Calculated properties

Crystal, Space group, Case, lab value, Method, Remark, Result
In₂N, "P6₃mc, No. 186", -, -, PBEsol, -, softest optical mode frequency at q = 0 (negative if unstable) 34.95 1/cm
LiRbO₆, "C2/m, No. 12", -, -, LDA, -, DOS within ~0.2 eV of EF 1.355 states/eV per atom
AlGa₄P₂N₂Sb, "Imm2, No. 44", -, -, PET-MAD-S 1.6 (machine-learned potential), -, elastic-constant Debye temperature TD 430.2 K
SnNi₁₀Si, "C2/m, No. 12", -, -, PBEsol, -, mixing energy relative to Ni₅Sn and Ni₅Si in the Cmmm structure 23.45 meV/atom; VRH Poisson's ratio 0.345; polycrystalline P-wave velocity 5.865 km s⁻¹; vt (polycrystal) 2.853 km s⁻¹; elastic-constant Debye temperature TD 428.2 K
chalcopyrite CuGaTe2, I-42d, -1.5% uniaxial strain along [110], -, MACE-MPA-0+D3(BJ) (machine-learned potential), -, strain-induced change in total energy 1.251 meV/atom; tension-positive uniaxial stress -0.986 GPa
Sn₃S₄Se₂, "P3m1, No. 156", -, -, rVV10, -, calculated smallest direct gap 0.767 eV
InMg₂Sr, "F4̄3m, No. 216", -, -, rSCAN, -, V/N 27 A^3/atom
GaPt₅P, "P4/mmm, No. 123", -, -, rMS-RPBEl, -, DOS within ~0.2 eV of EF 0.164 states/eV per atom
Zr6ScGa2N3, C2/m, -, -, PBEsol, -, bulk modulus 130 GPa
Al₂ZnTa, "I4/mmm, No. 139", -, -, r2SCAN, -, V/N 16 A^3/atom
CdSiF6, R-3, -, -, r2SCAN, -, effective mass of electrons 0.60 m0
lanthanum aluminium oxide, "Imma, No. 74", -, "LaAlO3 (rhombohedral perovskite, R-3c): static permittivity = 23.4 (ceramic, 298 K, microwave frequency)", PBEsol, -, static dielectric constant 27
Y3InCu4O8, R-3m, -, -, PBEsol, -, elastic-constant Debye temperature TD 344.0 K
ZnZr₃, "Pmmm, No. 47", -, -, HISS, without LO-TO splitting, maximum zone-center phonon frequency (no LO-TO splitting) 196 1/cm
zinc orthosilicate, "I4̄2d, No. 122", -, "a = 7.007, c = 6.464 Å (diffraction structure refinement); Zn2SiO4 (willemite, R-3): density = 4 g/cm³ (specific gravity of mineral)", r2SCAN, -, cell parameter a 7.025 angstrom; cell parameter along the c axis 6.450 angstrom; ρ 4.650 g/cc; mean nearest-neighbor separation 1.732 angstrom
BaCaLa2Cu, P4/mmm, -, -, r2SCAN, -, formation energy from the elements 0.1 eV atom⁻¹
Sn₄AuIr, "P4/mmm, No. 123", -, -, PBEsol, -, ρλ figure of merit for c-axis transport 13.41 10⁻¹⁶ Ω m²
Cr3Si-type RhNb₃, -, -, -, WC, -, DOS within ~0.2 eV of EF 0.794 states/eV per atom
Ga5Al2SbAs6, R3m, -, -, r2SCAN, -, V/N 24 A^3/atom
In₅NAs₄, "R3m, No. 160", -, -, HSE06, -, calculated E_gap 0.0 eV
IrNaS₂, "R3̄m, No. 166", -, -, DD-RSH-CAM, -, calculated smallest direct gap 2.564 eV
ZrAgAl2, P4/mmm, -, -, MS-PBEl, -, V/N 18 A^3/atom
V₄C₃, "Cmmm, No. 65", -, -, r2SCAN, -, cell parameter a 5.756 angstrom; length of lattice vector b 8.238 angstrom; cell parameter along the c axis 2.911 angstrom; ρ 5.769 g/cc; mean nearest-neighbor separation 2.016 angstrom
ScAlN2, R3m, +3% biaxial strain in the (0001) plane, -, r2SCAN, without LO-TO splitting, maximum zone-center phonon frequency (no LO-TO splitting) 686 1/cm
Ge₂In₂STe₄, "P3̄m1, No. 164", -, -, rVV10, -, calculated E_gap 0.0 eV
ilmenite-type zinc metagermanate, "R3̄, No. 148", -, -, RS-DDH, -, calculated smallest direct gap 5.322 eV
In3GaSb4, P-43m, -, -, r2SCAN, -, softest optical mode frequency at q = 0 (negative if unstable) 41.66 1/cm; Tr(κL)/3 at 300 K 12.34 W/m·K; direction-averaged lattice contribution to the thermal conductivity at 300 K with every element isotopically pure 12.41 W/m·K
RhHf₂, "P3̄m1, No. 164", -, "RhHf2 (Fd-3m): formation enthalpy = -201 kJ/mol, or -0.693 eV per atom (give or take 0.016)", optB88-vdW, -, formation energy from the elements -0.4 eV atom⁻¹
La₆N₄SeS, "C2/m, No. 12", -, -, HSE06, -, V/N 21 A^3/atom
PbSn₃Si₂, "Imm2, No. 44", "(100) biaxial strain, ε∥ = +3.6%, ε⊥ = 0", -, r2SCAN, -, DOS within ~0.2 eV of EF 0.120 states/eV per atom; strain-induced change in total energy 26.89 meV/atom; mean in-plane stress (negative in compression) 3.522 GPa
NbRu3, P63/mmc, -, -, MS0, -, V/N 14 A^3/atom
YCuTe₂, "R3m, No. 160", -, -, HSE06, -, formation energy from the elements -0.9 eV atom⁻¹